Na2CaPaF8 (I-4m2)
functional: r2SCAN
calcium electric field gradient (V$_{zz}$): -0.25 ×10²¹ V/m²
EFG asymmetry parameter η at the Ca site: 0.00
size of the Ca NMR quadrupolar coupling C$_{Q}$: 0.251 MHz
Ca NQR frequency ν$_{NQR}$ (highest line): 0.054 MHz
fluorine electric field gradient (V$_{zz}$): 2.47 ×10²¹ V/m²
EFG asymmetry parameter η at the F site: 0.26

rhombohedral O$_{9}$Re$_{2}$Sr$_{3}$ (R$\bar{3}$m)
functional: r2SCAN
rhenium electric field gradient (V$_{zz}$): 2.16 ×10²¹ V/m²
EFG asymmetry parameter η at the Re site: 0.00
size of the Re NMR quadrupolar coupling C$_{Q}$: 101 MHz
Re NQR frequency ν$_{NQR}$ (highest line): 30.4 MHz

cubic CaCd$_{3}$O$_{4}$ (Pm$\bar{3}$m)
functional: r2SCAN
calcium electric field gradient (V$_{zz}$): 0.00 ×10²¹ V/m²
cadmium electric field gradient (V$_{zz}$): 0.34 ×10²¹ V/m²
EFG asymmetry parameter η at the Cd site: 0.00

orthorhombic AuSi$_{3}$SrY (Fmmm)
functional: r2SCAN
strontium electric field gradient (V$_{zz}$): 1.45 ×10²¹ V/m²
EFG asymmetry parameter η at the Sr site: 0.02
size of the Sr NMR quadrupolar coupling C$_{Q}$: 10.7 MHz
Sr NQR frequency ν$_{NQR}$ (highest line): 1.78 MHz
yttrium electric field gradient (V$_{zz}$): -2.21 ×10²¹ V/m²
EFG asymmetry parameter η at the Y site: 0.41

monoclinic Rb$_{3}$S$_{6}$Y$_{2}$Zr (C2/m)
functional: r2SCAN+rVV10
yttrium electric field gradient (V$_{zz}$): 1.35 ×10²¹ V/m²
EFG asymmetry parameter η at the Y site: 0.05
zirconium electric field gradient (V$_{zz}$): 0.39 ×10²¹ V/m²
EFG asymmetry parameter η at the Zr site: 0.22
size of the Zr NMR quadrupolar coupling C$_{Q}$: 1.65 MHz
Zr NQR frequency ν$_{NQR}$ (highest line): 0.491 MHz

orthorhombic GaLa$_{4}$Sn$_{3}$ (Pmm2)
functional: r2SCAN
gallium electric field gradient (V$_{zz}$): -6.18 ×10²¹ V/m²
EFG asymmetry parameter η at the Ga site: 0.79
size of the Ga NMR quadrupolar coupling C$_{Q}$: 25.5 MHz
Ga NQR frequency ν$_{NQR}$ (highest line): 14.0 MHz

Li2Fe(AsO4)(CO3) (P21/m)
functional: r2SCAN+U
lithium electric field gradient (V$_{zz}$): 0.12 ×10²¹ V/m²
EFG asymmetry parameter η at the Li site: 0.79
size of the Li NMR quadrupolar coupling C$_{Q}$: 0.116 MHz
Li NQR frequency ν$_{NQR}$ (highest line): 0.064 MHz
iron electric field gradient (V$_{zz}$): 3.17 ×10²¹ V/m²
EFG asymmetry parameter η at the Fe site: 0.54

monoclinic RhS$_{4}$ (P2$_{1}$/c)
functional: r2SCAN+rVV10
rhodium electric field gradient (V$_{zz}$): -5.27 ×10²¹ V/m²
EFG asymmetry parameter η at the Rh site: 0.37

Y$_{4}$MnZn (P$\bar{1}$, #2)
functional: r2SCAN
manganese electric field gradient (V$_{zz}$): -0.64 ×10²¹ V/m²
EFG asymmetry parameter η at the Mn site: 0.59
size of the Mn NMR quadrupolar coupling C$_{Q}$: 5.07 MHz
Mn NQR frequency ν$_{NQR}$ (highest line): 1.44 MHz
zinc electric field gradient (V$_{zz}$): -2.33 ×10²¹ V/m²
EFG asymmetry parameter η at the Zn site: 0.17

triclinic C$_{28}$H$_{14}$I$_{2}$N$_{4}$S$_{12}$ (P$\bar{1}$)
functional: r2SCAN+rVV10
iodine electric field gradient (V$_{zz}$): 129 ×10²¹ V/m²
EFG asymmetry parameter η at the I site: 0.02
size of the I NMR quadrupolar coupling C$_{Q}$: 2139 MHz
I NQR frequency ν$_{NQR}$ (highest line): 642 MHz

orthorhombic AgNi$_{3}$Y$_{4}$ (Pmm2)
functional: r2SCAN
silver electric field gradient (V$_{zz}$): -8.67 ×10²¹ V/m²
EFG asymmetry parameter η at the Ag site: 0.88

CoCN2 (P63/mmc)
functional: r2SCAN
nitrogen electric field gradient (V$_{zz}$): 1.54 ×10²¹ V/m²
EFG asymmetry parameter η at the N site: 0.00
size of the N NMR quadrupolar coupling C$_{Q}$: 0.759 MHz
N NQR frequency ν$_{NQR}$ (highest line): 0.570 MHz

orthorhombic AlRuZr (Pnma)
functional: r2SCAN
zirconium electric field gradient (V$_{zz}$): 3.62 ×10²¹ V/m²
EFG asymmetry parameter η at the Zr site: 0.78
size of the Zr NMR quadrupolar coupling C$_{Q}$: 15.4 MHz
Zr NQR frequency ν$_{NQR}$ (highest line): 4.23 MHz
ruthenium electric field gradient (V$_{zz}$): 9.12 ×10²¹ V/m²
EFG asymmetry parameter η at the Ru site: 0.58

InI (Cmcm)
functional: r2SCAN+rVV10
indium electric field gradient (V$_{zz}$): -3.56 ×10²¹ V/m²
EFG asymmetry parameter η at the In site: 0.65
size of the In NMR quadrupolar coupling C$_{Q}$: 66.5 MHz
In NQR frequency ν$_{NQR}$ (highest line): 10.7 MHz
iodine electric field gradient (V$_{zz}$): 1.39 ×10²¹ V/m²
EFG asymmetry parameter η at the I site: 0.58
observed: field gradient asymmetry = 0.7 (for In, give or take 0.1, at room temperature, by solid-state NMR, on a powder), quadrupole coupling = 44 MHz (for In, for ¹¹⁵In, at room temperature, by solid-state NMR, on a powder)

AgSe2Br (P21/c)
functional: r2SCAN+rVV10
silver electric field gradient (V$_{zz}$): 2.89 ×10²¹ V/m²
EFG asymmetry parameter η at the Ag site: 0.74
bromine electric field gradient (V$_{zz}$): -17.6 ×10²¹ V/m²
EFG asymmetry parameter η at the Br site: 0.39
size of the Br NMR quadrupolar coupling C$_{Q}$: 132 MHz
Br NQR frequency ν$_{NQR}$ (highest line): 67.5 MHz

Co2AgZn9 (P4/mmm)
functional: r2SCAN
cobalt electric field gradient (V$_{zz}$): 2.07 ×10²¹ V/m²
EFG asymmetry parameter η at the Co site: 0.00
size of the Co NMR quadrupolar coupling C$_{Q}$: 21.0 MHz
Co NQR frequency ν$_{NQR}$ (highest line): 4.50 MHz
silver electric field gradient (V$_{zz}$): 1.44 ×10²¹ V/m²
EFG asymmetry parameter η at the Ag site: 0.00

tetragonal AgF$_{10}$PXe$_{2}$ (I4/mcm)
functional: r2SCAN+rVV10
silver electric field gradient (V$_{zz}$): 1.98 ×10²¹ V/m²
EFG asymmetry parameter η at the Ag site: 0.02
phosphorus electric field gradient (V$_{zz}$): -0.011 ×10²¹ V/m²
EFG asymmetry parameter η at the P site: 0.00
xenon electric field gradient (V$_{zz}$): 236 ×10²¹ V/m²
EFG asymmetry parameter η at the Xe site: 0.00

trigonal Ac$_{3}$Mg$_{2}$O$_{9}$V (P$\bar{3}$m1)
functional: r2SCAN
magnesium electric field gradient (V$_{zz}$): 0.121 ×10²¹ V/m²
EFG asymmetry parameter η at the Mg site: 0.00
size of the Mg NMR quadrupolar coupling C$_{Q}$: 0.581 MHz
Mg NQR frequency ν$_{NQR}$ (highest line): 0.174 MHz
vanadium electric field gradient (V$_{zz}$): 0.50 ×10²¹ V/m²
EFG asymmetry parameter η at the V site: 0.00

orthorhombic Cu$_{3}$O$_{6}$P (Cmc2$_{1}$)
functional: r2SCAN
phosphorus electric field gradient (V$_{zz}$): -1.41 ×10²¹ V/m²
EFG asymmetry parameter η at the P site: 0.33

LaSe2 (I4/mmm)
functional: r2SCAN+rVV10
lanthanum electric field gradient (V$_{zz}$): -0.53 ×10²¹ V/m²
EFG asymmetry parameter η at the La site: 0.00
size of the La NMR quadrupolar coupling C$_{Q}$: 2.63 MHz
La NQR frequency ν$_{NQR}$ (highest line): 0.563 MHz

trigonal In$_{6}$MgNiSr$_{2}$ (P$\bar{3}$m1)
functional: r2SCAN
strontium electric field gradient (V$_{zz}$): -0.63 ×10²¹ V/m²
EFG asymmetry parameter η at the Sr site: 0.00
size of the Sr NMR quadrupolar coupling C$_{Q}$: 4.66 MHz
Sr NQR frequency ν$_{NQR}$ (highest line): 0.776 MHz
magnesium electric field gradient (V$_{zz}$): -0.50 ×10²¹ V/m²
EFG asymmetry parameter η at the Mg site: 0.00

monoclinic C$_{18}$H$_{18}$O (P2$_{1}$)
functional: r2SCAN+rVV10
oxygen electric field gradient (V$_{zz}$): -18.1 ×10²¹ V/m²
EFG asymmetry parameter η at the O site: 0.29
size of the O NMR quadrupolar coupling C$_{Q}$: 11.2 MHz
O NQR frequency ν$_{NQR}$ (highest line): 3.31 MHz

chalcopyrite AgGaSe$_{2}$ (I$\bar{4}$2d)
functional: r2SCAN+rVV10
silver electric field gradient (V$_{zz}$): 4.71 ×10²¹ V/m²
EFG asymmetry parameter η at the Ag site: 0.00
gallium electric field gradient (V$_{zz}$): 0.047 ×10²¹ V/m²
EFG asymmetry parameter η at the Ga site: 0.01
size of the Ga NMR quadrupolar coupling C$_{Q}$: 0.195 MHz
Ga NQR frequency ν$_{NQR}$ (highest line): 0.097 MHz

trigonal PdTe$_{2}$Zr (P3m1)
functional: r2SCAN+rVV10
zirconium electric field gradient (V$_{zz}$): 3.01 ×10²¹ V/m²
EFG asymmetry parameter η at the Zr site: 0.00
size of the Zr NMR quadrupolar coupling C$_{Q}$: 12.8 MHz
Zr NQR frequency ν$_{NQR}$ (highest line): 3.85 MHz

Y3Ni2Al6 (Im-3m)
functional: r2SCAN
yttrium electric field gradient (V$_{zz}$): 4.15 ×10²¹ V/m²
EFG asymmetry parameter η at the Y site: 0.00
nickel electric field gradient (V$_{zz}$): -8.02 ×10²¹ V/m²
EFG asymmetry parameter η at the Ni site: 0.00
size of the Ni NMR quadrupolar coupling C$_{Q}$: 31.4 MHz
Ni NQR frequency ν$_{NQR}$ (highest line): 15.7 MHz

LaPd4Bi4 (I4/m)
functional: r2SCAN+rVV10
lanthanum electric field gradient (V$_{zz}$): -9.54 ×10²¹ V/m²
EFG asymmetry parameter η at the La site: 0.00
size of the La NMR quadrupolar coupling C$_{Q}$: 47.5 MHz
La NQR frequency ν$_{NQR}$ (highest line): 10.2 MHz
palladium electric field gradient (V$_{zz}$): -5.58 ×10²¹ V/m²
EFG asymmetry parameter η at the Pd site: 0.04

orthorhombic Cu$_{2}$Pd$_{3}$Sn (Cmmm)
functional: r2SCAN
tin electric field gradient (V$_{zz}$): 1.83 ×10²¹ V/m²
EFG asymmetry parameter η at the Sn site: 0.78

hexagonal Ca$_{2}$Ga$_{3}$Ru (P6$_{3}$/mmc)
functional: r2SCAN
calcium electric field gradient (V$_{zz}$): 2.49 ×10²¹ V/m²
EFG asymmetry parameter η at the Ca site: 0.00
size of the Ca NMR quadrupolar coupling C$_{Q}$: 2.45 MHz
Ca NQR frequency ν$_{NQR}$ (highest line): 0.526 MHz
ruthenium electric field gradient (V$_{zz}$): -4.67 ×10²¹ V/m²
EFG asymmetry parameter η at the Ru site: 0.00

hexagonal GaN$_{5}$Sr$_{6}$ (P6$_{3}$/mcm)
functional: r2SCAN
strontium electric field gradient (V$_{zz}$): 6.91 ×10²¹ V/m²
EFG asymmetry parameter η at the Sr site: 0.26
size of the Sr NMR quadrupolar coupling C$_{Q}$: 51.0 MHz
Sr NQR frequency ν$_{NQR}$ (highest line): 8.45 MHz
gallium electric field gradient (V$_{zz}$): 20.9 ×10²¹ V/m²
EFG asymmetry parameter η at the Ga site: 0.00

rhombohedral Bi$_{2}$Ti$_{3}$ (R$\bar{3}$m)
functional: r2SCAN
titanium electric field gradient (V$_{zz}$): -5.05 ×10²¹ V/m²
EFG asymmetry parameter η at the Ti site: 0.07
size of the Ti NMR quadrupolar coupling C$_{Q}$: 30.2 MHz
Ti NQR frequency ν$_{NQR}$ (highest line): 6.46 MHz

Y2Ni2B2CN (P4mm)
functional: r2SCAN
nickel electric field gradient (V$_{zz}$): 2.69 ×10²¹ V/m²
EFG asymmetry parameter η at the Ni site: 0.07
size of the Ni NMR quadrupolar coupling C$_{Q}$: 10.5 MHz
Ni NQR frequency ν$_{NQR}$ (highest line): 5.27 MHz
carbon electric field gradient (V$_{zz}$): -1.71 ×10²¹ V/m²
EFG asymmetry parameter η at the C site: 0.00

monoclinic C$_{2}$NbZr$_{2}$ (C2/m)
functional: r2SCAN
niobium electric field gradient (V$_{zz}$): -19.7 ×10²¹ V/m²
EFG asymmetry parameter η at the Nb site: 0.84
size of the Nb NMR quadrupolar coupling C$_{Q}$: 152 MHz
Nb NQR frequency ν$_{NQR}$ (highest line): 23.9 MHz